Simulation summary

According to HSE06, Ca₂DyTaO₆ (P2₁/c, no. 14) (remark: 4f levels left out) has a computed bandgap of 5.66 eV.

According to HSE06, Hf₃Sn₂O₈ (P2₁/c, no. 14) has a computed bandgap of 3.01 eV.

According to HSE06, AsTe3 (P-3) has a computed bandgap of 0.32 eV.

According to an optimally tuned hybrid with spin-orbit coupling, Sr₁₀Sb₂Te₇ (I-4m2, no. 119) has a computed bandgap of 1.34 eV.

According to r²SCANh, HgIr₂Se₄ (Fd-3m, no. 227) has a computed bandgap of 1.26 eV.

According to r2SCAN, TiMoAl₂Si₂ (P4/mmm, no. 123) has a computed bandgap of 0.00 eV.

At the HSE06+D3 level, TlBi₄In₇S₁₈ (Pm, no. 6) shows a computed bandgap of 2.14 eV.

According to r2SCAN, Ir₂OsAs₂S₄ (P2₁/c, no. 14) (no spin) has a computed bandgap of 0.90 eV.

According to PBEsol, Sc₂Pt₂In (P4₂/mnm, no. 136) has a computed bandgap of 0.00 eV.

At the HSE06 level, Cd₃₁CmPTe₂₃S₈ (Cm, no. 8) shows a computed bandgap of 1.43 eV.

According to HSE06, Rb₂BaHfO₄ (P2/c, no. 13) has a computed bandgap of 4.54 eV.

According to G0W0 with spin-orbit coupling, CaY₄O₄TeF₄ (P4/mmm, no. 123) has a computed bandgap of 2.49 eV.

At the r2SCAN level, Au₄Ga₃Sn₃ (P3m1, no. 156) shows a computed bandgap of 0.00 eV.

According to r²SCAN+rVV10, CsInB₂N₂ (R-3m, no. 166) has a computed bandgap of 0.00 eV.

At the HSE06 level, tetragonal platinum monoxide shows a computed bandgap of 1.03 eV. When PtO (phase not stated) is measured, the band gap is 1.3 eV (anodic passive film on the metal).

At the r2SCAN level, antiperovskite Sr3PbO (Pm-3m) (remark: without spin-orbit coupling) shows a computed bandgap of 0.06 eV.

At the HSE06+D3 level, NaMo₂O₄F₅ (C2, no. 5) shows a computed bandgap of 5.24 eV.

At the r2SCAN level, Ir2TaO6 (P42/mnm) shows a computed bandgap of 0.00 eV.

At the r2SCAN level, VB₃ (C2/m, no. 12) shows a computed bandgap of 0.00 eV.

According to HSE06, BiAs₃O₆ (P2₁2₁2, no. 18) has a computed bandgap of 3.22 eV.

According to r²SCAN+U+rVV10, Co₃Mn₄O₁₄ (R3, no. 146) has a computed bandgap of 1.54 eV.

According to r2SCAN, tetragonal PTO (P4mm, no. 99) has a computed bandgap of 2.16 eV.

At the r2SCAN level, ScZrW₃C₅ (Pmn2₁, no. 31) shows a computed bandgap of 0.00 eV.

At the r2SCAN level, Li2CaMo6Se8 (P-1) shows a computed bandgap of 1.29 eV.

According to HSE06, Ba3La9O15N (Pm) has a computed bandgap of 2.99 eV.

At the r2SCAN level, NaLa4In2N3 (R-3m) shows a computed bandgap of 0.00 eV.

According to HSE06, HgSbTeF7 (P-1) has a computed bandgap of 0.00 eV.

At the HSE06 level, Ag2Ta4O11 (R-3c) shows a computed bandgap of 4.15 eV. Experimentally, it has a band gap of 3.9 eV (powder).

According to r2SCAN, Ti2W2C3N (P63/mmc) has a computed bandgap of 0.00 eV.

According to HSE06, chalcopyrite magnesium silicon arsenide (I-42d, no. 122) has a computed bandgap of 1.81 eV. As measured, it has a band gap of 1.83 eV.

At the PBE0 level, Be₂Au₄O₅(OH)₃F₃ (P2₁/m, no. 11) shows a computed bandgap of 3.76 eV.

At the r2SCAN level, Ni₇Pt (R-3m, no. 166) shows a computed bandgap of 0.00 eV.